Computed values

Formula & Space group & System & Theory & Calculated Eg [eV] & observed \\
\hline
Ca2Ti2SnO8 & C2/m, monoclinic & - & GW (G0W0@PBEsol) & 5.34 & - \\
Si2CSn & Fmm2, orthorhombic & under biaxial strain of +1.5% in the (010) plane & hybrid DFT (HSE06) & 0.38 & - \\
ZrMoSe4 & Pmmn, orthorhombic & keeping the ZrMoS4 lattice & DFT (r2SCAN) & 0.00 & - \\
alpha-cristobalite SiO2 & - & - & DD-RSH-CAM & 10.84 & SiO2 (quartz, P3121): band gap 9.0 eV (approximate) \\
C2H2O4 & P21/c, monoclinic & 2 GPa & DD-PBE0 & 7.09 & - \\
fluorite-type LuH2 & Fm-3m & +3% shear strain between [001] and [110] & AM05 & 0.00 & unstrained LuH2 (Fm-3m): band gap 0 eV (a metal, no gap) \\
BaZnOS & P63mc, hexagonal & - & r2SCAN+D4 & 2.92 & BaZnOS (Cmcm): band gap 3.9 eV (powder, diffuse reflectance) \\
Zr2Fe2Al & Immm, orthorhombic & under uniaxial strain of +3% in the [100] direction, other dimensions fixed & hybrid DFT (HSE06) & 0.00 & - \\
Ca3MgTe4 & P-43m, cubic & - & evGW0@r2SCAN & 4.27 & - \\
K2Li4BiSb & Pmm2, orthorhombic & -1.5% axial strain in the [001] direction & DFT-PBEsol & 0.61 & - \\
Sr4H3F5 & P-43m, cubic & - & DFT-PBEsol & 4.62 & - \\
In2GaBAs4 & Pmm2 & - & evGW0@r2SCAN & 0.55 & - \\
ordered Mg0.75Hg0.25Se & P-43m, cubic & under biaxial strain of +1.6% in the (111) plane & MS2 & 1.67 & - \\
TaAl4 & I4/m, tetragonal & - & DFT (LDA) & 0.00 & - \\
HfV3S6 & R-3 & - & HSE03 & 1.16 & - \\
Cd2BeS2Te & P3m1, trigonal & - & DFT (r2SCAN) & 0.43 & - \\